First-principles data

We ran GFN1-xTB (tight binding) on tetragonal In5AlP6 (space group P-4m2) (+2.4% uniaxial deformation along [001]) and found that its volume per atom is 26 Å³ per atom.
When trigonal Cs2AgGaCl6 (space group P-3m1) (+2.4% [0001] uniaxial strain, lateral dimensions fixed) is calculated with PW91 (remark: doubtful), the hole effective mass (harmonic mean over directions) is 4.467 m₀.
We ran GGA-PBEsol on 2H-SiC (space group P63mc) (wurtzite starting geometry) (remark: doubtful: it includes the strain energy of another functional's geometry) and found that its relative energy E_rel (reference: R3m structure) is 2.32 meV per atom.
When Heusler MgNi2In (space group Fm-3m) is calculated with DFT-LDA, the volume per atom is 14 Å³ per atom.
When tetragonal MoAl2 (space group P4/mmm) ((001)-plane biaxial strain: -0.75%) is calculated with r2SCAN meta-GGA (remark: without LO-TO splitting), the highest-frequency Γ mode without LO–TO splitting is 390 1/cm.
When orthorhombic Fe7Pt (space group Cmmm) is calculated with EAM (force field), the volume per atom is 12 Å³ per atom.
When a nanosheet of GeSnI4 (under an in-plane biaxial strain of -0.75%) is calculated with PBE+D3(BJ), the calculated energy gap is 1.9 eV.
When orthorhombic BaTiO3 ((001)-plane biaxial strain: +1%) is calculated with mBJ, the calculated direct band gap is 3.378 eV. Measurements on unstrained BaTiO3 (tetragonal, P4mm) find a smallest direct gap of 3.05 eV (single crystal, 298 K, from k^2 extrapolation, optical absorption edge).
When tetragonal ThAu2Al2 (space group P4/nmm) ((110)-plane biaxial strain: +0.75%) is calculated with r2SCAN meta-GGA, the a is 4.398 Å, the cell parameter along the c axis is 10.49 Å, the ρ is 11.13 g/cc, the nearest-neighbor distance averaged over all atoms is 2.704 Å, the min. Th–1NN distance is 3.319 Å and the distance from thorium to the furthest atom in its first coordination sphere is 3.450 Å.
We ran LAK on cubic SnC7 (space group P-43m) (remark: without LO-TO splitting) and found that its highest-frequency Γ mode without LO–TO splitting is 1196 1/cm.
We ran PBEsol+SOC on B1 CdO (in the CaO lattice) and found that its calculated energy gap is 0.0 eV. Measurements on unstrained CdO (Fm-3m) find a band gap of 0.84 eV (100 K, thermoreflectance).
We ran DFT-LDA on monoclinic Cd2Sn3O8 (space group C2/m) and found that its electron effective mass is 0.20 m₀.
We ran GGA-PBE on Al4SbAs3 (space group P-43m) (+1.5% biaxial strain in the (001) plane, other dimensions held) (remark: without LO-TO splitting) and found that its highest-frequency Γ mode without LO–TO splitting is 366 1/cm.
When Y6ScAlN8 (space group C2/m) is calculated with B3LYP+D3(BJ), the calculated direct band gap is 1.919 eV.
When B2 NiAl (space group Pm-3m) (-0.8% biaxial strain in the (111) plane) is calculated with GGA-PBEsol, the a is 2.852 Å, the ρ is 6.135 g/cc, the nearest-neighbor distance averaged over all atoms is 2.463 Å, the min. Al–1NN distance is 2.463 Å, the distance from aluminum to the furthest atom in its first coordination sphere is 2.490 Å and the out-of-plane strain normal to (111) is 0.439 %. Experiment gives unstrained NiAl (B2, Pm-3m) a = 2.88 Å (kappa-iii precipitate in cast nickel-aluminium bronze). Experiment gives unstrained NiAl (Pm-3m) a density of 5850 kg/m³.
When spinel MnRh2O4 (shear strain of +6.75% between the [001] and [110] directions) is calculated with GGA-PBEsol, the largest atomic spin magnetic moment is 4.185 Bohr magnetons.
When orthorhombic MgCdHF3 (space group Cmcm) is calculated with HSE03, the calculated direct band gap is 6.090 eV.
When diamond (C) ((001)-plane biaxial strain: -2%) is calculated with GGA-PBE, the volume per atom is 5 Å³ per atom. As measured, unstrained C (Fd-3m) has a volume of 5.67 Å³/atom (293 K, diffraction).
We ran Buckingham (force field) on TiO2 (space group Pnma) (-1% biaxial strain in the (010) plane) (remark: doubtful: it relaxed to a cell whose proportions differ from the given one's by over 8%) and found that its volume per atom is 17 Å³ per atom. In experiments on unstrained TiO2 (P42/mnm), the volume is 10.41 Å³/atom (diffraction).
When hexagonal close-packed Ni is calculated with revPBE (remark: doubtful), the average electron speed at the Fermi level is 2.182 10⁵ m/s.
When hexagonal Na3Cl2I (space group P-6m2) is calculated with MACE-MPA-0+D3(BJ) (machine-learned potential), the lowest optical phonon frequency at Γ (imaginary shown as negative) is 50.84 1/cm.
We ran PBEsol+SOC on tetragonal BaSrF4 (space group P4/mmm) and found that its calculated direct band gap is 6.461 eV.
We ran GGA-PBE on Ho2Ni3Ga9 (space group Cmcm) and found that its volume per atom is 16 Å³ per atom.
When orthorhombic AlInB2Sb4 (space group P222) is calculated with GGA-PBEsol, the heat of formation is 0.6 eV/atom.